Q: What does r2SCAN meta-GGA give for monoclinic CuO$_{6}$RuSr in C2?
A: The magnetization M is 0.1 μB per atom.

Task: estimate the r2SCAN meta-GGA result for cubic FeHf$_{2}$Mn in Fm$\bar{3}$m.
Answer: perceptual lightness L* 68, a* 2, b* value -7 and C* (CIELAB color) 7

In the lab, CuHf2NaSe5 (Cmcm) shows a volume of 23.10 Å³/atom (diffraction).
Q: What does r2SCAN meta-GGA give for orthorhombic CuHf$_{2}$NaSe$_{5}$ in Cmcm?
A: The cell volume per atom is 24 A^3/atom.

Task: estimate the r2SCAN+rVV10 result for monoclinic C$_{12}$H$_{12}$BrNO$_{5}$ in P2$_{1}$.
Answer: electric field gradient V$_{zz}$ at N -2.49 ×10²¹ V/m², asymmetry parameter η of the N EFG tensor 0.19, N NQCC (absolute value) 1.23 MHz, maximum nitrogen nuclear quadrupole resonance (NQR) frequency 0.983 MHz, electric field gradient V$_{zz}$ at Br 74.2 ×10²¹ V/m² and asymmetry parameter η of the Br EFG tensor 0.15

Q: What does r2SCAN+rVV10 give for monoclinic S$_{6}$SbTi$_{2}$ in C2/m?
A: The Fermi-level DOS projected onto Ti 3d orbitals (per eV per Ti atom) is 0.49, the Fermi-level DOS projected onto Sb 5s orbitals (per eV per Sb atom) is 0.29, the Fermi-level DOS projected onto Sb 5p orbitals (per eV per Sb atom) is 0.015 and the Fermi-level DOS projected onto S 3p orbitals (per eV per S atom) is 0.12.

Task: estimate the r2SCAN+U+rVV10 result for tetragonal FeI$_{4}$Na in I$\bar{4}$.
Answer: calculated VBM–CBM gap 1.7 eV

Task: estimate the r2SCAN meta-GGA result for hexagonal AuGa$_{2}$Mg$_{6}$ in P$\bar{6}$2m.
Answer: resistivity–mean free path product along the worst axis 17.4 ×10⁻¹⁶ Ω m²

As measured, EuBr2 (P4/n) has a density of 5.44 g/cm³.
Q: What does r2SCAN+rVV10 give for tetragonal europous bromide (EuBr$_{2}$) in P4/n?
A: The rigidity modulus is 15.9 GPa, the E is 40.5 GPa, the negative ratio of transverse to axial strain is 0.27, the ρ is 5.65 g cm⁻³, the bulk modulus under hydrostatic loading is 29.2 GPa and the A^U is 0.15.

Task: estimate the r2SCAN shifted to the HSE06 gap result for Sc3GaS6 in Cmc21.
Answer: calculated blueshift of the absorption onset from the bandgap 0.27 eV, absorption threshold for vertical transitions at α = 10 μm⁻¹ 3.26 eV, absorption coefficient at 589 nm from direct transitions 0.00 per μm and η$_{max}$ of an ideal 0.5 μm thick solar cell (direct transitions only) 7.0 %

Task: estimate the r2SCAN meta-GGA result for cubic CuPdScSn in F$\bar{4}$3m.
Answer: calculated fundamental gap including spin–orbit effects 0.00 eV

Q: What does HSE06 hybrid DFT give for orthorhombic HgRb$_{2}$Se$_{2}$ in Ibam?
A: The calculated VBM–CBM gap is 2.2 eV.

Task: estimate the r2SCAN + spin-orbit coupling result for monoclinic GeK$_{2}$S$_{2}$Te in C2/m.
Answer: energy separation of the spin-split valence bands 0.00 meV, valence-band spin-splitting coefficient α 0.00 eV Å, SOC-induced conduction-band spin splitting 0.00 meV and conduction band spin splitting parameter α$_{c}$ 0.00 eV Å